First-principles data

According to GGA-PBEsol, the (100) Ag3BrI2 surface (space group Imm2, orthorhombic) (11.3-Å-thick slab) has a calculated energy band gap of 1.47 eV.

According to r²SCAN, Co7Cu2Ag (space group Amm2, orthorhombic) has a calculated energy band gap of 0.00 eV.

In experiments on bulk CoFe (phase not stated), the band gap is 0 eV (metallic, no gap). At the HSE12s level, the (110) CoFe surface (space group Pm-3m, cubic) (5.9-Å-thick slab) shows a calculated energy band gap of 0.00 eV.

At the HSE06+D3(BJ) level, a free-standing 2D crystal of IrSnS4 (space group C2/m, monoclinic) (layer count 2) shows a calculated energy band gap of 0.00 eV.

At the r²SCAN level, a (010)-oriented film of PtNi2 (thickness of about 11 Å, with substitution of the outermost Ni by Pd) shows a calculated energy band gap of 0.00 eV.

At the HSEsol level, the (100) MgMo2Si2 surface (space group P4/mbm, tetragonal) (13.2-Å-thick slab) shows a calculated energy band gap of 0.00 eV.

According to HSE, MoSi2-type OsAl2 has a calculated energy band gap of 1.02 eV.

At the DD-r²SCANH level, RbAgO2 (space group Pmmm, orthorhombic) (remark: doubtful: the step to a band edge, which was taken from another method's bands, may not hold here) shows a calculated energy band gap of 2.75 eV.

At the HSE level, ScHfIr2 (space group I4/mmm, tetragonal) shows a calculated energy band gap of 0.00 eV.

According to r²SCAN+SOC, Zr8Ga4B3C (space group R-3m, rhombohedral) has a calculated energy band gap of 0.00 eV.

Measurements on bulk Cr2N (P-31m) find a band gap of 0 eV (metallic, no gap). According to HSE12s, the (10-10) surface of beta-Cr2N (space group P-31m) (12.3 Å film) has a calculated energy band gap of 0.00 eV.

According to HSE, the (100) HfAuN surface (space group I4/mmm, tetragonal) (3.9-Å-thick slab) has a calculated energy band gap of 1.17 eV.

In experiments on GeS (Pnma), the band gap is 1.6 eV (nanostructure, 60 layers, absorption edge). At the LDA (VWN) level, a free-standing 2D crystal of α-germanium(II) sulfide (1L) shows a calculated energy band gap of 1.57 eV.

At the HSE12s level, the (100) surface of Ni3CuAl2 (space group Cmmm) (5.2 Å film) shows a calculated energy band gap of 0.00 eV.

According to HSE, the (11-20) surface of Pt2AuCu (space group R-3m) (12.4 Å film) has a calculated energy band gap of 0.00 eV.

At the HSE level, Sc3Pt2In (space group P4/mmm, tetragonal) shows a calculated energy band gap of 0.00 eV.